DFT results

Calculations on Zr₂AgGa (P4/mmm) with HISS yield a lowest optical phonon at the zone centre (negative if imaginary) of 104.6 cm⁻¹.
Calculations on Ga2S2Se (I41md) with PET-OMat-S (machine-learned potential) yield a formation energy of -0.6 eV per atom.
Calculations on Zr₂TaIr (P4₂/mmc) with PET-MAD-S 1.6 (machine-learned potential) yield a lowest optical phonon at the zone centre (negative if imaginary) of 76.07 cm⁻¹.
Calculations on Sr₃InO (Pm-3m) (-1% biaxial strain parallel to (001)) with PBEsol yield a calculated band gap of 0.0 eV.
With OFR2, we obtain for GaAl₅Sb₅As (Cm) a formation energy of -0.2 eV per atom.
With HSE06, we obtain for KLu₂NbO₆ (R3) a calculated band gap of 5.3 eV.
Calculations on Cs3RbNa2As2 (P3m1) (on the lattice of Cs3RbNa2P2) with SG4 (remark: without LO-TO splitting) yield a highest zone-center phonon frequency of 177 cm⁻¹.
Calculations on beta-Si₃N₄ with PBEsol yield a volume of 10 Å³ per atom. In experiments on Si3N4 (P63/m), the volume is 10.39 Å³/atom (200 K, diffraction).
Calculations on Al3P2As (I-4m2) (+0.5% biaxial strain in the (001) plane) with Hartree-Fock yield a volume of 22 Å³ per atom.
With r2SCAN, we obtain for LiHgSBr (P3m1) a formation energy of -1.0 eV per atom.
With MACE-MPA-0 (machine-learned potential), we obtain for PbSn₃Te₄ (Cmmm) a shear modulus (Hill average) of 20.46 GPa, a Young's modulus (Hill average) of 51.95 GPa, a Poisson's ratio (Hill average) of 0.270, a longitudinal speed of sound in a polycrystal of 3.119 km/s, a transverse speed of sound in a polycrystal of 1.752 km/s and an elastic Debye temperature of 180.2 K.
Calculations on GaAlBAs₃ (P3m1) (pressure: 2.5 GPa) with r2SCAN (remark: without LO-TO splitting) yield a highest zone-center phonon frequency of 647 cm⁻¹.
Calculations on ordered Mg₀.₅Hg₀.₅S (P-4m2) (-3% strain applied along the [100] axis) with PET-OMAD-S (machine-learned potential) (remark: without LO-TO splitting) yield a highest zone-center phonon frequency of 348 cm⁻¹.
Calculations on Ca₃SnF₂ (Cmcm) (+1.6% biaxial strain parallel to (001)) with PBEsol yield a lowest optical phonon at the zone centre (negative if imaginary) of 52.97 cm⁻¹.
Calculations on RbMgP₃O₆ (R3) with r2SCAN yield a density of 2.778 g/cm³, a mean distance to the nearest neighbour of 1.729 Å, a lattice constant a of 9.146 Å, a lattice constant c of 7.393 Å and a mean distance from the P site to its 2 nearest neighbours of 1.588 Å.
Calculations on V₂S₃ (R-3c) with PBEsol+DMFT yield a largest lasting moment of a d shell in the paramagnet of 0.803 μB, a largest instantaneous moment of a d shell of 2.008 μB and a mass enhancement of the quasiparticles of 2.015.
Calculations on TiCu₂Ga (F-43m) with r2SCAN yield a formation energy of -0.2 eV per atom.
With MGGAC, we obtain for TaV2W3C3 (P3m1) a calculated band gap of 0.0 eV.
With r2SCAN, we obtain for Ta₂MoSi₆ (C222) a resistivity at 300 K of 44 μΩ cm.
With r2SCAN, we obtain for Mo4C (I41/amd) a density of states within about 0.2 eV of the Fermi level of 0.699 states/eV per atom.
With rVV10, we obtain for NOCl (P2₁/c) (pressure: 4 GPa) a lowest optical phonon at the zone centre (negative if imaginary) of 63.70 cm⁻¹.
With LDA, we obtain for ordered Si₀.₅Ge₀.₅ (P3m1) a calculated band gap of 0.3 eV. Experimentally, Si0.5Ge0.5 (alloy, amorphous) has an optical gap of 1.43 eV (film, hydrogenated a-Si,Ge:H, about 50 at.% Ge, magnetron sputtered, Tauc plot).
Calculations on GaAl₅As₅Sb (P3m1) with PBEsol yield an elastic Debye temperature of 347.3 K.
Calculations on Al₂CO (I-42d) with PET-OMat-S (machine-learned potential) yield a shear modulus (Hill average) of 82.37 GPa, a Young's modulus (Hill average) of 208.6 GPa, an energy relative to the R-3m structure of -1.85 meV/atom and a Poisson's ratio (Hill average) of 0.266.